Calculated properties

Compound, Space group, Method, Remark, Volume per atom [Å³ per atom], measured
Sr12Ag2MgIn, Cmmm, MACE-MPA-0 (machine-learned potential), -, 44.0, -
Ta4SeS7, R3m, r2SCAN+D3(BJ), -, 20.1, -
In1 La1 Mg1 Sr1, F4̄3m, PET-OMAD-S (machine-learned potential), -, 30.9, -
IrCo4Pt, C2, PBEsol, -, 12.0, -
Ba2 F6 Ni1, P3̄m1, r2SCAN+rVV10, -, 14.1, -
Ag2ZnAsSe4, I-4, PBEsol, -, 24.9, -
RuOs2Pd4, C2/m, PBEsol, -, 14.2, -
Hf2CoCu, P4/mmm, PBEsol, -, 15.6, -
Ag2 Au6 In1 Sb1, C2, PBEsol, -, 18.0, -
La2Y3, R-3m, PET-OMAD-S (machine-learned potential), -, 32.2, -
Cd1 Hg6 S4 Se1 Te2, Cm, r2SCAN, -, 28.9, -
SnSiO4, F-43m, rigid-ion Morse (force field), -, 22.5, -
Bi2 Ni1 Pd1 Zr2, Pmm2, rev-vdW-DF2, -, 23.2, -
Ba2 Ge4 In1 Pb1 Pt2, P4mm, HSEsol, -, 23.1, -
Al4 Co1 Ni2, C2/m, PBEsol, -, 12.2, -
Chevrel-phase SrMo₆S₈, -, r2SCAN, doubtful: the cell's symmetry or starting geometry may have kept it from a lower structure, 19.3, volume 18.84 Å³/atom (diffraction)
Ta2NiGe, P21/m, r2SCAN+rVV10, -, 15.2, -
Cu1 La4 Pd1 Sn8, Cm, MACE-MPA-0 (machine-learned potential), -, 27.2, -
C2 Tc1 U1, Pnma, PBEsol, -, 11.8, -
YWN3, Cmcm, PET-OMAD-S (machine-learned potential), -, 13.4, -
Li4BaBi2, R-3m, HSE06, -, 25.9, -
SrAuAl6, P4/mmm, PET-MAD-S 1.6 (machine-learned potential), -, 20.5, -
Al2 S1 Se1 Te1, Cc, LDA, -, 27.0, -
Pt2AuCu, R-3m, EAM (force field), -, 14.5, -
Ba2 Br2 Mg1 S2, Fmmm, PET-MAD-S 1.6 (machine-learned potential), -, 29.4, -
NaLiBe2P2, P-3m1, MACE-MPA-0+D3(BJ) (machine-learned potential), -, 14.6, -
Mg2 Pt1 S4, Imma, PBEsol, -, 19.7, -
Au5 Cu4 Ga2, C2/m, SevenNet-l3i5 (machine-learned potential), -, 15.4, -
Hf1 O2 Ti1 Zr2, Pm, HSE06, -, 14.8, -
LaYNi2O5, Pm, HSE06, -, 12.2, -
As3 In4 P1 S4, Cm, PBEsol, -, 21.0, -
Hf1 Mn3 Nb1 Ti1, I4/mmm, PET-OMat-S (machine-learned potential), -, 14.5, -